DFT results

According to revPBE, HfZrO4 (space group P-4m2) (+4.5% biaxial strain in the (001) plane, other dimensions held) has an energy relative to the unstrained cell of 71.31 meV/atom and a mean in-plane stress, positive in tension of 20.08 GPa.

At the HSEsol level, Na2LiGa3S3Se3 (space group P31m) (P31m order with 67% unlike pairs) shows a calculated band gap of 1.72 eV.

At the LDA level, WMo3N4 (space group P3m1) (+0.8% biaxial strain in the (0001) plane) shows a density of states within about 0.4 eV of the Fermi level of 0.391 states/eV per atom, an energy relative to the unstrained cell of 2.850 meV/atom and a mean in-plane stress, positive in tension of 5.915 GPa.

At the PBE level, cubic perovskite rubidium germanium iodide (external pressure of 1.5 GPa) shows a lattice constant a of 5.845 Å, a density of 4.480 g/cm³, a mean distance to the nearest neighbour of 3.165 Å, a shortest distance from Ge to its first shell of neighbours of 2.923 Å, a longest distance from Ge to its first shell of neighbours of 2.923 Å and a change in volume of -6.799 %. As measured, RbGeI3 (Pm-3m) at ambient pressure has a = 5.994 Å (diffraction).

At the PBEsol level, a nanosheet of Pt3Se4Te2 shows a density of states within about 0.2 eV of the Fermi level of 0.270 states/eV per atom.

According to MACE-MPA-0 (machine-learned potential), ZrNbN2 (space group P4/mmm, no. 123) ((001) biaxial strain, ε = -0.5%) has a volume of 11.6 Å³/atom.

At the PBEsol level, Li7TaO6 (space group R3, no. 146) (uniaxial strain ∥ [1-100]: +1.5%, transverse dimensions constant) shows a hole mass (harmonic mean over directions) of 1.138 m_e, an energy relative to the unstrained cell of 0.748 meV/atom and a uniaxial stress, positive in tension of 2.367 GPa.

At the rev-vdW-DF2 level, SnSi4C3Ge2 (space group R3m, no. 160) shows a density of states within about 0.2 eV of the Fermi level of 0.228 states/eV per atom.

According to PBE, V2As2P (space group C2/m, no. 12) has an energy of formation of -0.42 eV/atom.

At the PBEsol level, BeHg2Zn (space group P21) (-1.5% uniaxial strain along [001]) shows a lattice constant a of 4.723 Å, a lattice constant b of 4.828 Å, a lattice constant c of 6.268 Å, a density of 11.21 g/cm³, a mean distance to the nearest neighbour of 2.433 Å and a shortest distance from Be to its first shell of neighbours of 2.363 Å.

According to MACE-MPA-0+D3(BJ) (machine-learned potential), K2SeBr6 (potassium hexabromoselenate) (space group Fm-3m, no. 225) (+1% strain applied along the [110] axis) has an energy relative to the unstrained cell of 0.183 meV/atom and a uniaxial stress, positive in tension of 0.177 GPa.

According to PBEsol, Re3B (space group Cmcm, no. 63) (external pressure of 9 GPa) has a density of states within about 0.2 eV of the Fermi level of 0.543 states/eV per atom.